Computed values

CdAlNpO6 (space group P-31c) by r²SCAN -> calculated least direct gap 1.07 eV, calculated band gap with spin-orbit coupling 0.84 eV
CsLi2I2Cl (space group Cmcm) by r2SCAN+rVV10 -> calculated least direct gap 4.78 eV, calculated band gap with spin-orbit coupling 4.52 eV
EuAg2SnS4 (space group I222) by HSE06 -> calculated least direct gap 1.02 eV
Ba2GaTaO6 (space group R-3m) by r²SCAN -> calculated least direct gap 4.26 eV, calculated band gap with spin-orbit coupling 4.21 eV
Nb3MoTe8 (space group Pm) by HSE06 -> calculated least direct gap 0.20 eV
beta-ZnP2 (space group P21/c) by HSE06 -> calculated least direct gap 1.44 eV, calculated band gap with spin-orbit coupling 1.44 eV [observed: band gap = 1.6 eV (a direct gap, at an unstated temperature, from exciton absorption spectra), band gap = 1.6 eV (black modification (type 2), single crystal, 2 K, from D exciton series, E perpendicular to c)]
SmDyS2I2 (space group Pmm2) by HSE06 (remark: 4f levels left out) -> calculated least direct gap 3.49 eV, calculated band gap with spin-orbit coupling 3.32 eV, calculated least direct gap with spin-orbit coupling 3.32 eV
Li2TiCl6 (space group R-3) by HSE06 -> calculated least direct gap 3.44 eV, calculated band gap with spin-orbit coupling 3.39 eV